Calculations on trigonal Ca2FeO3 (P-3m1, #164) with DFT (PBEsol) yield a V/N of 11.9 Å³/atom. Calculations on orthorhombic Ti6NbMo2Ni3 (Cmmm, #65) with PET-OMat-S (machine-learned potential) yield a V/N of 15.0 Å³/atom. With rev-vdW-DF2, we obtain for monoclinic Au2Ga2SSe3 (C2, #5) a V/N of 23.8 Å³/atom. Calculations on InGa3As2Sb2 (Amm2) (at 4 GPa) with hybrid DFT (HSE06) yield a V/N of 25.7 Å³/atom. With PET-MAD-S 1.6 (machine-learned potential), we obtain for tetragonal W5Nb3 (P-4m2, #115) a V/N of 17.0 Å³/atom. In experiments on GeO2 (P42/mnm), the volume is 9.26 Å³/atom (diffraction). Calculations on GeO2 (I41/amd) with DFT (r2SCAN) yield a V/N of 10.3 Å³/atom. With optB88-vdW, we obtain for MoPt3 (P4/mmm) a V/N of 15.6 Å³/atom. With DFT (r2SCAN), we obtain for tetragonal SrZn4 (I4/mmm, #139) a V/N of 19.4 Å³/atom. With PET-OMat-S (machine-learned potential), we obtain for hexagonal WMoTiC3 (P-6, #174) a V/N of 10.5 Å³/atom. Calculations on cubic Ir7Cu (Fm-3m, #225) with PET-OMat-S (machine-learned potential) yield a V/N of 14.3 Å³/atom. Calculations on rhombohedral In2Ga2PAs3 (R3m, #160) (under biaxial strain of +2% in the (10-10) plane) with DFT (PBEsol) yield a V/N of 25.4 Å³/atom. Calculations on tetragonal Lu2CrO6 (I-42m, #121) with DFT (PBEsol) yield a V/N of 12.7 Å³/atom. With hybrid DFT (HSE06), we obtain for tetragonal Zr3Sc3Ru2Pd4 (I4/mmm, #139) (under biaxial strain of -0.8% in the (110) plane) a V/N of 17.6 Å³/atom. Calculations on orthorhombic MgTaPt2 (Pmm2, #25) with EAM (force field) (remark: doubtful) yield a V/N of 17.3 Å³/atom. Calculations on monoclinic ThOI2 (Cm, #8) with MACE-MPA-0+D3(BJ) (machine-learned potential) yield a V/N of 28.4 Å³/atom. With hybrid DFT (HSE06), we obtain for cubic antiperovskite Mg3NSb (external pressure of 6 GPa) a V/N of 15.4 Å³/atom. With DFT (r2SCAN), we obtain for tetragonal VCuAl2 (P4/mmm, #123) a V/N of 13.4 Å³/atom. With DFT (PBEsol), we obtain for Au2Al2STeSe2 (C2) a V/N of 23.9 Å³/atom. Calculations on rhombohedral Bi3AlTe6 (R3m, #160) with DFT-LDA yield a V/N of 31.2 Å³/atom. Calculations on orthorhombic In4GaAsBi4 (Imm2, #44) with PET-OMat-S (machine-learned potential) yield a V/N of 36.8 Å³/atom. Calculations on SnGeSe4 (P-42c) with DFT (r2SCAN) yield a V/N of 29.5 Å³/atom. With rVV10, we obtain for trigonal Ti2PtS4Se2 (P3m1, #156) a V/N of 20.7 Å³/atom. Calculations on Ga4PAs2Sb (P-4m2) with DFT (PBEsol) yield a V/N of 23.4 Å³/atom. Calculations on As2Sb2S3 (R-3m) with r²SCAN+D3(BJ) (remark: doubtful: it relaxed to a cell whose proportions differ from the given one's by over 8%) yield a V/N of 24.0 Å³/atom. Calculations on rhombohedral Pt2Au3 (R-3m, #166) (under biaxial strain of +1% in the (0001) plane) with MACE-MPA-0 (machine-learned potential) yield a V/N of 17.1 Å³/atom. With DFT (r2SCAN), we obtain for monoclinic K2ThPbSeS3 (Pm, #6) a V/N of 29.5 Å³/atom. With rVV10, we obtain for AlSiS3 (C2/m) a V/N of 21.0 Å³/atom. With DFT (PBEsol), we obtain for monoclinic CsRbGa2S4 (C2, #5) a V/N of 29.2 Å³/atom. Calculations on ε1-Cu3Ge (Pmmn) (+0.75% biaxial strain in the (001) plane) with PET-OMat-S (machine-learned potential) yield a V/N of 12.8 Å³/atom. Calculations on hexagonal LiIBr2 (P63/mmc, #194) with vdW-DF3-opt1 yield a V/N of 29.9 Å³/atom. With DFT-LDA, we obtain for rhombohedral Hg3ZnSTe3 (R3m, #160) a V/N of 29.7 Å³/atom. Calculations on PdPt7Si4 (I-42m) with DFT (r2SCAN) yield a V/N of 15.4 Å³/atom.